Sn₂Pt₂S₄Te₃Se, 2D sheet, +3% uniaxial strain along a shortest lattice vector by GGA-PBEsol -> lattice constant a 7.495 Å, lattice constant b 13.17 Å, mean distance to the nearest neighbour 2.522 Å, height between the outermost atoms 3.545 Å, shortest distance from Te to its first shell of neighbours 2.660 Å, longest distance from Te to its first shell of neighbours 2.901 Å
TaNbO5 [P21/m] by r²SCAN -> lattice constant a 3.918 Å, lattice constant b 3.832 Å, lattice constant c 12.99 Å, density 6.027 g/cm³, mean distance to the nearest neighbour 1.880 Å, β of the conventional cell 90.07 °
TiVMnFe intermetallic [P4mm, #99] by GGA-PBEsol -> lattice constant a 2.881 Å, lattice constant c 5.788 Å, density 7.247 g/cm³, mean distance to the nearest neighbour 2.477 Å, shortest distance from Fe to its first shell of neighbours 2.488 Å, longest distance from Fe to its first shell of neighbours 3.002 Å
1T-platinum diselenide, -1.5% biaxial strain in the (0001) plane by PBE+D3(BJ) -> lattice constant a 3.715 Å, lattice constant c 4.923 Å, density 9.963 g/cm³, mean distance to the nearest neighbour 2.515 Å, shortest distance from Se to its first shell of neighbours 2.515 Å, longest distance from Se to its first shell of neighbours 2.515 Å; vs observed: unstrained PtSe2 (P-3m1): density 9.53 g/cm³; unstrained PtSe2 (trigonal, C6, P-3m1): a = 3.724, c = 5.062 Å
TaNbFe₄In₂ intermetallic [R3̄m, #166], +2.4% biaxial strain in the (0001) plane by GGA-PBE -> lattice constant a 4.433 Å, lattice constant c 20.88 Å, density 10.19 g/cm³, mean distance to the nearest neighbour 2.602 Å, shortest distance from Ta to its first shell of neighbours 2.589 Å, longest distance from Ta to its first shell of neighbours 2.707 Å
CaYScTe₂Se₂ [P2/m, #10] by GGA-PBEsol -> lattice constant a 6.891 Å, lattice constant b 4.160 Å, lattice constant c 7.162 Å, density 4.867 g/cm³, mean distance to the nearest neighbour 2.790 Å, β of the conventional cell 102.7 °
cadmium chromium oxide Cd₂CrO₄ [I4/mmm, #139] by GGA-PBE -> lattice constant a 3.674 Å, lattice constant c 12.37 Å, density 6.779 g/cm³, mean distance to the nearest neighbour 2.006 Å, shortest distance from Cr to its first shell of neighbours 1.837 Å, longest distance from Cr to its first shell of neighbours 2.018 Å
Si₃Ge₂Sn [Imm2, #44], +1% biaxial strain in the (001) plane by GGA-PBE -> lattice constant a 4.102 Å, lattice constant b 4.108 Å, lattice constant c 17.16 Å, density 3.999 g/cm³, mean distance to the nearest neighbour 2.470 Å, shortest distance from Sn to its first shell of neighbours 2.589 Å
MgZr2TiBi2 [Immm], -1% biaxial strain in the (001) plane by GGA-PBE -> lattice constant a 4.128 Å, lattice constant b 4.402 Å, lattice constant c 15.03 Å, density 8.181 g/cm³, mean distance to the nearest neighbour 2.980 Å, shortest distance from Ti to its first shell of neighbours 3.017 Å
beta-bismuth arsenate, -2% biaxial strain in the (001) plane by GGA-PBE -> lattice constant a 5.056 Å, lattice constant c 12.14 Å, density 7.448 g/cm³, mean distance to the nearest neighbour 1.839 Å, shortest distance from Bi to its first shell of neighbours 2.396 Å, longest distance from Bi to its first shell of neighbours 2.557 Å; vs observed: unstrained BiAsO4 (tetragonal, I41/a): a = 5.08, c = 11.7 Å; unstrained BiAsO4 (tetrarooseveltite, scheelite type, I41/a): density 7.64 g/cm³ (from X-ray cell)
H₂Sb₂HfO₆ [P3̄m1, #164], at 1.5 GPa by PBE+D3(BJ) -> lattice constant a 5.964 Å, lattice constant c 5.026 Å, density 5.577 g/cm³, mean distance to the nearest neighbour 1.827 Å, shortest distance from Hf to its first shell of neighbours 2.051 Å, longest distance from Hf to its first shell of neighbours 2.051 Å
orthorhombic SiS2 [Ibam], at 4 GPa by PBE+D3(BJ) -> lattice constant a 5.151 Å, lattice constant b 8.620 Å, lattice constant c 5.411 Å, density 2.549 g/cm³, mean distance to the nearest neighbour 2.124 Å, shortest distance from Si to its first shell of neighbours 2.124 Å; vs observed: SiS2 (Ibam): a = 5.564 Å (structure determination, on the paper's own axes); SiS2 (orthorhombic, Ibam) at ambient pressure: density 2.02 g/cm³
Ga₅P₄As [R3m, #160] by GGA-PBE -> lattice constant a 3.926 Å, lattice constant c 48.08 Å, density 4.249 g/cm³, mean distance to the nearest neighbour 2.391 Å
NiCo5Pd2 [P3m1] by DFT-LDA -> lattice constant a 2.534 Å, lattice constant c 16.17 Å, density 10.46 g/cm³, mean distance to the nearest neighbour 2.426 Å, shortest distance from Co to its first shell of neighbours 2.379 Å, longest distance from Co to its first shell of neighbours 2.582 Å
tetragonal germania, -2% biaxial strain in the (001) plane by GGA-PBE -> lattice constant a 4.396 Å, lattice constant c 2.946 Å, density 6.101 g/cm³, mean distance to the nearest neighbour 1.900 Å, shortest distance from Ge to its first shell of neighbours 1.900 Å, longest distance from Ge to its first shell of neighbours 1.906 Å; vs observed: unstrained GeO2 (rutile, P42/mnm): density 6.286 g/cm³ (293 K, X-ray); unstrained GeO2 (tetragonal, P42/mnm): a = 4.404, c = 2.858 Å
MnNF [Pmn21] by GGA-PBEsol -> lattice constant a 2.855 Å, lattice constant b 9.616 Å, lattice constant c 4.597 Å, density 4.629 g/cm³, mean distance to the nearest neighbour 1.844 Å, shortest distance from F to its first shell of neighbours 1.942 Å
titanium tungsten oxide TiWO₅ [Amm2, #38], +1.2% biaxial strain in the (001) plane by GGA-PBEsol -> lattice constant a 3.806 Å, lattice constant b 3.847 Å, lattice constant c 12.58 Å, density 5.622 g/cm³, mean distance to the nearest neighbour 1.896 Å, shortest distance from W to its first shell of neighbours 1.816 Å
titanium iridium oxide TiIr₃O₈ [Cmmm, #65], +2% uniaxial strain along [001] by GGA-PBEsol -> lattice constant a 6.341 Å, lattice constant b 6.368 Å, lattice constant c 6.333 Å, density 9.774 g/cm³, mean distance to the nearest neighbour 1.960 Å, shortest distance from Ti to its first shell of neighbours 1.958 Å
beta-antimony(III) telluride by PBE+D3(BJ) -> lattice constant a 15.15 Å, lattice constant b 4.242 Å, lattice constant c 9.630 Å, density 6.745 g/cm³, mean distance to the nearest neighbour 2.895 Å, β of the conventional cell 94.66 °; vs observed: Sb2Te3 (R-3m): density 6.29 g/cm³ (solid at its melting point)
BaGa2H2 [P-3m1], -3% uniaxial strain along [0001] by r²SCAN -> lattice constant a 4.534 Å, lattice constant c 4.808 Å, density 5.408 g/cm³, mean distance to the nearest neighbour 1.872 Å, shortest distance from Ba to its first shell of neighbours 2.681 Å, longest distance from Ba to its first shell of neighbours 2.681 Å; vs observed: unstrained BaGa2H2 (P-3m1): a = 4.529, c = 4.899 Å (diffraction)
cobalt copper germanide CoCuGe₂ [Pmn2₁, #31] by GGA-PBE -> lattice constant a 3.531 Å, lattice constant b 5.422 Å, lattice constant c 5.916 Å, density 7.851 g/cm³, mean distance to the nearest neighbour 2.379 Å
copper indium tin oxide CuInSn₂O₆ [Pmm2, #25] by GGA-PBEsol -> lattice constant a 3.429 Å, lattice constant b 7.917 Å, lattice constant c 5.105 Å, density 6.133 g/cm³, mean distance to the nearest neighbour 2.003 Å, shortest distance from Sn to its first shell of neighbours 1.956 Å
aluminum tantalate (AlTaO₄) [C2/m, #12], +0.75% biaxial strain in the (001) plane by GGA-PBE -> lattice constant a 12.36 Å, lattice constant b 3.841 Å, lattice constant c 6.490 Å, density 6.159 g/cm³, mean distance to the nearest neighbour 1.887 Å, shortest distance from O to its first shell of neighbours 1.823 Å; vs observed: AlTaO4 (C2/m): a = 12.135, b = 3.776, c = 6.449 Å (database entry for the structure in Z. Anorg. Allg. Chem. 596, on the paper's own axes); unstrained AlTaO4 (alumotantite, Pbcn): density 7.47 g/cm³
lead cadmium selenide PbCd₅Se₆ [P3m1, #156], +1.2% biaxial strain in the (0001) plane by GGA-PBE -> lattice constant a 4.463 Å, lattice constant c 22.14 Å, density 5.403 g/cm³, mean distance to the nearest neighbour 2.721 Å, shortest distance from Pb to its first shell of neighbours 2.917 Å, longest distance from Pb to its first shell of neighbours 3.124 Å